In experiments on YMnO3 (P63cm), the ordered moment is 3.5 μB (hexagonal YMnO3 type, for Mn, neutron diffraction). B3LYP predicts that YMnO3 (space group #185) has a spin magnetic moment of Mn of 3.22 μB.

When CoO (Fm-3m) is measured, the zone-centre LO phonon is 552 cm⁻¹ (rock-salt, 298 K, IR reflectance). vdW-DF-cx gives rock-salt CoO (space group #225) (remark: the mean of the levels into which its lower symmetry splits it; the same as its TO mode, since it is a metal in this method) a ν_LO(Γ) of 369 cm⁻¹.

Measurements on CdS (F-43m) find a highest zone-centre phonon of 246 cm⁻¹ (film, 4.1 nm, 100 K, in situ resonant Raman). RPBE predicts that wurtzite CdS (space group P63mc) (remark: without LO-TO splitting) has a maximum zone-center phonon frequency (no LO-TO splitting) of 268 cm⁻¹.

Experiment gives Co2Si (Pnma) a volume of 10.89 Å³/atom (diffraction). revPBE gives alpha-Co2Si a volume of 11 Å³/atom.

HLE17 predicts that Mn2Mo3O8 (space group #186) (geometry: r2SCAN+U) has a calculated VBM–CBM gap of 1.6 eV.

Experiment gives RbBi2 (Fd-3m) a Debye temperature of 127 K (single crystal, calorimetric, low-temperature specific heat). DFT (r2SCAN) gives RbBi2 (space group #227) a longitudinal acoustic velocity (v_L) of 2.47 km s⁻¹, a S-wave velocity V_S of 1.16 km s⁻¹ and a Debye temperature of 117 K.

In the lab, AlP (F-43m) shows a refractive index of 3 (zincblende, 298 K). B3LYP gives zinc-blende AlP (remark: of the electrons alone, at long wavelengths) a refractive index of 2.66 and an optical anisotropy Δn of 0.000.

In experiments on TlPbI3 (Cmcm), the band gap is 2.25 eV (single crystal). PBE0 gives TlPbI3 (space group Cmcm) a calculated minimum vertical gap between the valence and conduction bands of 3.53 eV.

When HgIn2Te4 (I-4) is measured, the volume is 33.81 Å³/atom (diffraction). revPBE+D3 predicts that HgIn2Te4 (space group I-42m) has a volume of 34 Å³/atom.

DFT-LDA gives BaSn5 (space group #191) a volume of 28 Å³/atom.

PBE+D3 predicts that NdVO4 (space group #141) (remark: the highest polar mode's) has a zone-center TO phonon frequency of 794 cm⁻¹.

When CaSe (Fm-3m) is measured, the electronic permittivity is 5.04 (rock-salt). r2SCANh predicts that B1 CaSe has an ε_inf of 4.89.